{"formula": "fcc calcium", "sg": "Fm-3m", "case": "-3% biaxial strain in the (001) plane", "experiment": "unstrained Ca (Fm-3m): resistivity 3.36 μΩ cm (293 K)", "xc": "GGA-PBEsol", "bulk resistivity at room temperature [μΩ·cm]": 11.5}
{"formula": "V2C (divanadium carbide)", "sg": "P-3m1", "xc": "r²SCAN", "bulk resistivity at room temperature [μΩ·cm]": 22.8}
{"formula": "CrB-type calcium monosilicide", "case": "at 8 GPa", "experiment": "CaSi (CrB type, Cmcm) at ambient pressure: resistivity 61.8 μΩ cm (300 K, four-point van der Pauw)", "xc": "GGA-PBEsol", "bulk resistivity at room temperature [μΩ·cm]": 27.4}
{"formula": "rock salt zirconium nitride", "sg": "Fm-3m", "experiment": "resistivity 21 μΩ cm (fcc)", "xc": "r²SCAN", "bulk resistivity at room temperature [μΩ·cm]": 14.7}
{"formula": "Ag", "sg": "Fm-3m", "case": "+0.75% biaxial strain in the (001) plane", "experiment": "unstrained Ag (Fm-3m): resistivity 1.6 μΩ cm (300 K)", "xc": "GGA-PBEsol", "bulk resistivity at room temperature [μΩ·cm]": 1.7}
{"formula": "Cu", "sg": "Fm-3m", "experiment": "resistivity 1.7 μΩ cm (fcc, bulk)", "xc": "r²SCAN", "bulk resistivity at room temperature [μΩ·cm]": 1.7}
{"formula": "Mo2AsP", "sg": "P-6m2", "xc": "r²SCAN", "bulk resistivity at room temperature [μΩ·cm]": 13.5}
{"formula": "ZnPt", "sg": "P-6m2", "xc": "GGA-PBEsol", "bulk resistivity at room temperature [μΩ·cm]": 5.7}
{"formula": "alpha-Zr", "sg": "P63/mmc", "experiment": "resistivity 41.7 μΩ cm (273 K)", "xc": "GGA-PBEsol", "bulk resistivity at room temperature [μΩ·cm]": 50.1}
{"formula": "D022 titanium trialuminide", "sg": "I4/mmm", "case": "+1.5% biaxial strain in the (001) plane", "experiment": "TiAl3 (I4/mmm): resistivity 20 μΩ cm (film, approximate value)", "xc": "r²SCAN", "bulk resistivity at room temperature [μΩ·cm]": 11.3}
{"formula": "alpha-titanium", "case": "-2.4% biaxial strain in the (0001) plane", "experiment": "unstrained Ti (α, hcp, P63/mmc): resistivity 42 μΩ cm (293 K)", "xc": "r²SCAN", "bulk resistivity at room temperature [μΩ·cm]": 42.9}
{"formula": "Cu2Al3", "sg": "P-3m1", "case": "+1% biaxial strain in the (0001) plane", "xc": "GGA-PBEsol", "bulk resistivity at room temperature [μΩ·cm]": 8.5}
{"formula": "AlB2-type VB2", "sg": "P6/mmm", "experiment": "resistivity 16 μΩ cm", "xc": "r²SCAN", "bulk resistivity at room temperature [μΩ·cm]": 8.1}
{"formula": "TaWSi4", "sg": "P4/mmm", "xc": "GGA-PBEsol", "bulk resistivity at room temperature [μΩ·cm]": 14.6}
{"formula": "rock-salt HfC", "sg": "Fm-3m", "experiment": "resistivity 45 μΩ cm (rock salt)", "xc": "GGA-PBEsol", "bulk resistivity at room temperature [μΩ·cm]": 13.4}
{"formula": "fcc lithium", "case": "+2.4% biaxial strain in the (110) plane", "experiment": "unstrained Li (bcc, Im-3m): resistivity 8.5 μΩ cm (273 K, limit for highest purity, annealed)", "xc": "r²SCAN", "bulk resistivity at room temperature [μΩ·cm]": 8.5}